When testibiopalladite (PdSbTe) is calculated with r²SCAN, the r2SCAN resistivity of a square wire of width 8 nm at 300 K is 61.0 μΩ cm.
We ran r²SCAN on Tb₂MgPd [No. 123] and found that its ρ is 7.63 g cm⁻³ and its N(E_F) is 0.55 per eV per atom.
We ran HSE06 on Sr₁₉V₁₂O₄₉ [No. 143] and found that its calculated direct band gap is 2.90 eV.
When PtWN₂ [No. 187] is calculated with r²SCAN, the lowest Γ-point optical vibrational wavenumber is 94 cm-1 and the frequency of the highest optical mode at q = 0 neglecting LO–TO splitting is 841 cm-1.
When beta-ZrNiH [No. 63] is calculated with r²SCAN, the average volume per atom is 11.5 A^3/atom. Measurements on it find a volume of 11.76 Å³/atom (diffraction).
We ran PBE on TaO2(ClO2) [P21] and found that its ε_s is 29.5.
We ran r²SCAN on CeThOsIr [No. 38] and found that its ΔH_f is -0.60 eV per atom.
We ran r2SCAN with independent particles and HSE06's gap, at long wavelengths on BaCu₂O₂ [No. 141] and found that its zero-frequency birefringence at the independent-particle level is 0.025 and its long-wavelength refractive index (IPA) is 2.24.